{"formula": "Ge3Si2C", "sg": "P3m1", "case": "(11-20) surface, 3.7 Å film", "xc": "GGA-PBEsol", "CBM depth below vacuum [eV]": 4.4}
{"formula": "SiS2", "sg": "#137", "case": "nanosheet, 1-layer slab", "xc": "PBE+D3(BJ)", "CBM depth below vacuum [eV]": 3.8}
{"formula": "NbYO4(001)", "sg": "#4", "case": "d_slab = 10.6 Å", "xc": "GGA-PBE", "CBM depth below vacuum [eV]": 0.9}
{"formula": "Bi2SSeTe", "sg": "#160", "case": "nanosheet, number of layers: 2", "xc": "RPBE+D3", "remark": "doubtful", "CBM depth below vacuum [eV]": 5.3}
{"formula": "AlGa2P2As(010)", "sg": "#8", "case": "d_slab = 3.9 Å", "xc": "GGA-PBEsol", "CBM depth below vacuum [eV]": 3.8}
{"formula": "Sn2GeZnO4", "sg": "#6", "case": "nanosheet, number of layers: 2", "xc": "r2SCAN+rVV10", "remark": "doubtful", "CBM depth below vacuum [eV]": 2.7}
{"formula": "zincblende InP(110)", "sg": "#216", "case": "d_slab = 16.6 Å", "xc": "GGA-PBEsol", "CBM depth below vacuum [eV]": 4.2, "experiment": "electron affinity = 4.4 eV ((110) face, derived from the photoelectric threshold)"}
{"formula": "HgMgTe2(11-20)", "sg": "#160", "case": "d_slab = 9.2 Å", "xc": "HSE06@PBE", "CBM depth below vacuum [eV]": 3.8}
{"formula": "TiVO4", "sg": "Cmmm", "case": "(010) surface, 6.6 Å film", "xc": "GGA-PBE", "CBM depth below vacuum [eV]": 5.2}
{"formula": "GeSiO4", "sg": "C2221", "case": "(110) surface, 15.0 Å film", "xc": "HSE06@PBE", "CBM depth below vacuum [eV]": 3.5}
{"formula": "GeSi5(100)", "sg": "#119", "case": "film thickness: 5.8 Å, termination: H", "xc": "WC", "CBM depth below vacuum [eV]": 3.4}
{"formula": "HgCdSe2(11-20)", "sg": "#156", "case": "d_slab = 4.3 Å", "xc": "LDA", "CBM depth below vacuum [eV]": 4.0}
{"formula": "Mg2HgZn2Te5", "sg": "R3m", "case": "(11-20) surface, 6.8 Å film", "xc": "GGA-PBE", "CBM depth below vacuum [eV]": 3.8}
{"formula": "Mg3H2Cl4(100)", "sg": "#139", "case": "d_slab = 14.6 Å", "xc": "GGA-PBEsol", "CBM depth below vacuum [eV]": 3.4}
{"formula": "ZnMgCl4", "case": "substitutional Cu impurity at the Zn site (CuZn) in a sheet, x_Cu = 16.7%", "xc": "HSE06+D3(BJ)", "CBM depth below vacuum [eV]": 6.0}
{"formula": "2H-SnS2", "sg": "#164", "case": "nanosheet, number of layers: 2", "xc": "PBE+D3", "CBM depth below vacuum [eV]": 5.6, "experiment": "SnS2 (P-3m1): electron affinity = 4.16 eV (single crystal, 300 K, slight surface contamination, possible band bending, XPS and IPES)"}